Calculated properties

r²SCAN gives A15 PbNb3 (remark: doubtful) a density of states N(E) averaged over approximately EF ± 0.4 eV of 0.969 states/eV per atom. GGA-PBE predicts that titanium niobium carbide (TiNbC2) [P4/nmm] ((2+2) SL) has a density of states N(E) averaged over approximately EF ± 0.4 eV of 0.304 states/eV per atom. GGA-PBEsol predicts that Ru2RhAl3 [P-3m1] (remark: doubtful) has a density of states N(E) averaged over approximately EF ± 0.4 eV of 0.504 states/eV per atom. r²SCAN predicts that B2 RuAl [Pm-3m] has a density of states N(E) averaged over approximately EF ± 0.4 eV of 0.715 states/eV per atom. r²SCAN gives half-Heusler AgMgSb a density of states N(E) averaged over approximately EF ± 0.4 eV of 0.113 states/eV per atom. GGA-PBE predicts that the Cu-Ir compound CuIr [P4/mmm] has a density of states N(E) averaged over approximately EF ± 0.4 eV of 1.398 states/eV per atom and a mixing enthalpy (reference states: Ir and Cu, both in space group Fm-3m) of 271.8 meV/atom. WC gives niobium vanadium boride (Nb2VB6) [R-3m] a density of states N(E) averaged over approximately EF ± 0.4 eV of 0.410 states/eV per atom. BLYP gives bcc V a density of states N(E) averaged over approximately EF ± 0.4 eV of 1.708 states/eV per atom. RPBE predicts that hafnium zirconium carbide (HfZrC2) [P4/mmm] ((1+1) SL) has a density of states N(E) averaged over approximately EF ± 0.4 eV of 0.154 states/eV per atom, a directionally averaged bare plasma frequency of 3.140 eV, a basal-plane Drude plasma energy ħω_p of 3.114 eV, a bare c-axis plasma frequency ωp,c of 3.191 eV, a ⟨ρλ⟩ (orientational average) of 31.82 10⁻¹⁶ Ω m² and a basal-plane ρλ of 33.08 10⁻¹⁶ Ω m². LAK predicts that fcc Cu has a density of states N(E) averaged over approximately EF ± 0.4 eV of 0.308 states/eV per atom. r²SCAN predicts that tantalum titanium carbide (TaTiC2) [P4/mmm] ((1+1) SL) (remark: doubtful) has a density of states N(E) averaged over approximately EF ± 0.4 eV of 0.277 states/eV per atom. r²SCAN predicts that body-centered cubic Mo has a density of states N(E) averaged over approximately EF ± 0.4 eV of 0.586 states/eV per atom. WC predicts that ZrTiC2 [P4/mmm] (1 + 1 superlattice) has a density of states N(E) averaged over approximately EF ± 0.4 eV of 0.171 states/eV per atom. GGA-PBEsol gives the Ir-Rh-Al compound IrRhAl2 [P4/mmm] (remark: doubtful) a density of states N(E) averaged over approximately EF ± 0.4 eV of 0.273 states/eV per atom. r²SCAN predicts that SrPd2As2 [Fmmm] has a density of states N(E) averaged over approximately EF ± 0.4 eV of 0.399 states/eV per atom. rSCAN gives body-centered cubic W a density of states N(E) averaged over approximately EF ± 0.4 eV of 0.432 states/eV per atom. GGA-PBEsol predicts that the Co-Ru-Al compound CoRuAl2 [P4/mmm] ((1+1) SL) has a density of states N(E) averaged over approximately EF ± 0.4 eV of 0.576 states/eV per atom, a Voigt–Reuss–Hill shear modulus of 117.4 GPa, an aggregate Young's modulus Y (VRH) of 295.3 GPa, a directionally averaged bare plasma frequency of 5.167 eV, a basal-plane Drude plasma energy ħω_p of 5.340 eV and a bare c-axis plasma frequency ωp,c of 4.802 eV. GGA-PBEsol predicts that magnesium silver gold antimonide (Mg4Ag3AuSb4) [P-43m] has a density of states N(E) averaged over approximately EF ± 0.4 eV of 0.152 states/eV per atom, a Voigt–Reuss–Hill shear modulus of 22.06 GPa, an aggregate Young's modulus Y (VRH) of 59.87 GPa, a highest zone-center phonon frequency of the computed cell of 213.5 cm-1, an alloy formation enthalpy from the F-43m parent compounds MgAgSb and MgAuSb of 0.816 meV/atom and a Poisson's ratio from the Hill-averaged bulk and shear moduli of 0.357. DFT-LDA gives B2 RuV [Pm-3m] (remark: doubtful) a density of states N(E) averaged over approximately EF ± 0.4 eV of 1.369 states/eV per atom. GGA-PBEsol predicts that hexagonal WC [P-6m2] has a density of states N(E) averaged over approximately EF ± 0.4 eV of 0.151 states/eV per atom, a directionally averaged bare plasma frequency of 3.313 eV, a basal-plane Drude plasma energy ħω_p of 3.349 eV, a bare c-axis plasma frequency ωp,c of 3.241 eV, a ⟨ρλ⟩ (orientational average) of 24.80 10⁻¹⁶ Ω m² and a basal-plane ρλ of 23.51 10⁻¹⁶ Ω m². GGA-PBE predicts that Ti [Fm-3m] has a density of states N(E) averaged over approximately EF ± 0.4 eV of 1.689 states/eV per atom. GGA-PBE gives AlB2-type LuB2 [P6/mmm] a density of states N(E) averaged over approximately EF ± 0.4 eV of 0.273 states/eV per atom. WC gives α-Ta a density of states N(E) averaged over approximately EF ± 0.4 eV of 1.271 states/eV per atom. revPBE predicts that rock-salt HfN [Fm-3m] has a density of states N(E) averaged over approximately EF ± 0.4 eV of 0.288 states/eV per atom. r²SCAN predicts that SrLa [P4/mmm] has a density of states N(E) averaged over approximately EF ± 0.4 eV of 1.632 states/eV per atom. DFT-LDA predicts that the La-Zn compound LaZn [R-3m] has a density of states N(E) averaged over approximately EF ± 0.4 eV of 0.990 states/eV per atom. MS2 gives Na [P63/mmc] a density of states N(E) averaged over approximately EF ± 0.4 eV of 0.456 states/eV per atom. DFT-LDA gives YPbS2 [P4/mmm] a density of states N(E) averaged over approximately EF ± 0.4 eV of 0.426 states/eV per atom and an alloy formation enthalpy from the Fm-3m parent compounds YS and PbS of 145.2 meV/atom. DFT-LDA predicts that fcc Ca has a density of states N(E) averaged over approximately EF ± 0.4 eV of 1.188 states/eV per atom, a Voigt–Reuss–Hill shear modulus of 7.70 GPa, an aggregate Young's modulus Y (VRH) of 20.35 GPa, an elastic constant C11 of 23.78 GPa, an elastic constant C12 of 16.65 GPa and an elastic constant C44 of 12.80 GPa. Experiment gives it a shear modulus of 7.35 GPa, a Young's modulus of 19.6 GPa (fcc, 300 K, annealed), a C11 of 22.8 GPa (single crystal), a C12 of 18.2 GPa and a C44 of 14 GPa (single crystal). SCAN predicts that CsCl-type ReTi has a density of states N(E) averaged over approximately EF ± 0.4 eV of 0.843 states/eV per atom. GGA-PBEsol predicts that Ga4As3N [P-43m] (remark: doubtful) has a density of states N(E) averaged over approximately EF ± 0.4 eV of 0.107 states/eV per atom. GGA-PBE gives the In-Sn compound InSn [P4/mmm] a density of states N(E) averaged over approximately EF ± 0.4 eV of 0.517 states/eV per atom.